First-principles data

GGA-PBE predicts that CoCu (space group P3m1) ((0001) biaxial strain, ε = -1.5%) has a net spin moment of 0.8 μB per atom.
GGA-PBEsol predicts that a 2D form of HfSTe (strained +1% along both in-plane axes) has a wavenumber of the lowest-lying optical phonon at the Brillouin zone centre (negative if imaginary) of 87.84 cm^-1.
revPBE predicts that ordered Ta₀.₅Nb₀.₅N (space group Pmm2) (at a pressure of 10 GPa) has a volume of 11 Å3/atom.
HSE06@PBE predicts that rhombohedral perovskite BiAlO₃ ((0001) biaxial strain, ε = -2%) has a calculated E_g^dir of 4.026 eV.
PBEsol+D3(BJ) predicts that Janus SnSSe (space group P3m1) (+1% biaxial strain in the (0001) plane) has a volume of 23 Å3/atom.
GGA-PBE gives Ti₂Si₃C₅ (space group R3m) ((0001) biaxial strain, ε = -1.5%) a cell length a of 3.127 Å, a lattice parameter c of 39.95 Å, a theoretical density of 3.535 g/cc, an average distance from each atom to its closest neighbor of 1.923 Å, a minimum distance from C to its nearest neighbors of 1.893 Å and a distance from carbon to the furthest atom in its first coordination sphere of 2.091 Å.
GLLB-SC gives a 2D form of ordered ReSe₁.₅S₀.₅ (strained +1.5% along both in-plane axes) (remark: doubtful) an electron effective mass of 1.05 m_e.
rev-vdW-DF2 gives TiSnNbS₆ (space group Cm) (remark: doubtful) a density of electronic states g(E) within roughly 0.2 eV on either side of the Fermi level of 0.294 states/eV per atom.
r²SCAN predicts that Rb₂KCrF₆ (space group Fm3̄m) has a net spin moment of 0.3 μB per atom.
PET-OMat-S (machine-learned potential) predicts that GdFeO3-type BaZrS₃ ((010) biaxial strain, ε = -4.5%) has an E_strain of 35.87 meV per atom and a mean in-plane normal stress in the tension-positive convention of -4.480 GPa.
r²SCAN gives FeAs (space group P63/mmc) (remark: not the ground state) a net spin moment of 1.2 μB per atom.
GGA-PBE gives GeSnC (space group P3m1) (remark: doubtful: it includes the strain energy of another functional's geometry) an E_form of 1.5 eV/atom.
PET-OMAD-S (machine-learned potential) predicts that NbReSi₄ (space group C2/m) has a volume of 14 Å3/atom.
GGA-PBEsol predicts that Ca₂ScNbO₆ (space group Pmm2) has a theoretical density of 3.982 g/cc, an average distance from each atom to its closest neighbor of 2.007 Å, a cell length a of 3.947 Å, a lattice parameter b of 7.915 Å, a lattice parameter c of 4.191 Å and an avg. NN distance at the Ca site (12 neighbors) of 2.839 Å.
GGA-PBE gives a 2D form of Nb₃S₄Se₂ a density of electronic states g(E) within roughly 0.2 eV on either side of the Fermi level of 0.790 states/eV per atom.
GGA-PBEsol gives CaCuP (space group P6₃/mmc) (remark: doubtful) a density of electronic states g(E) within roughly 0.2 eV on either side of the Fermi level of 0.083 states/eV per atom.
PBE+D3(BJ) gives ordered MoSe₁.₅Te₀.₅ (space group P3m1) ((0001) biaxial strain, ε = +1%) a hole effective mass (harmonic mean over directions) of 1.032 m_e, an E_strain of 2.459 meV per atom and a mean in-plane normal stress in the tension-positive convention of 1.976 GPa.
GGA-PBE gives CdZnS2 (space group P3m1) (+3% uniaxial strain along [11-20]) a cell length a of 3.999 Å, a lattice parameter c of 6.589 Å, a theoretical density of 4.313 g/cc, an average distance from each atom to its closest neighbor of 2.411 Å, a minimum distance from Zn to its nearest neighbors of 2.352 Å and a distance from zinc to the furthest atom in its first coordination sphere of 2.450 Å.
GGA-PBEsol predicts that InGaN2 (space group Cm) (-1.5% uniaxial strain along [001]) has a distance from nitrogen to the furthest atom in its first coordination sphere of 2.182 Å and a strain averaged over the two transverse directions of 0.375 %.
PBE+D3(BJ) predicts that BiVC2 (space group P63mc) (+1.2% biaxial strain in the (0001) plane) has an E_strain of 4.002 meV per atom and a mean in-plane normal stress in the tension-positive convention of 3.109 GPa.
revPBE gives cubic TiO₂ (space group Fm3̄m) a volume of 10 Å3/atom. When TiO2 (P42/mnm) is measured, the volume is 10.38 Å³/atom (diffraction).
GGA-PBEsol predicts that a 2D form of CaH₂O₂ has an electron effective mass of 0.74 m_e.
GGA-PBE predicts that TaNbSe₅ (space group Imma) has a density of electronic states g(E) within roughly 0.4 eV on either side of the Fermi level of 0.482 states/eV per atom.
GGA-PBEsol predicts that CaNaO₂ (space group P4/mmm) has a bulk elastic modulus of 82 GPa.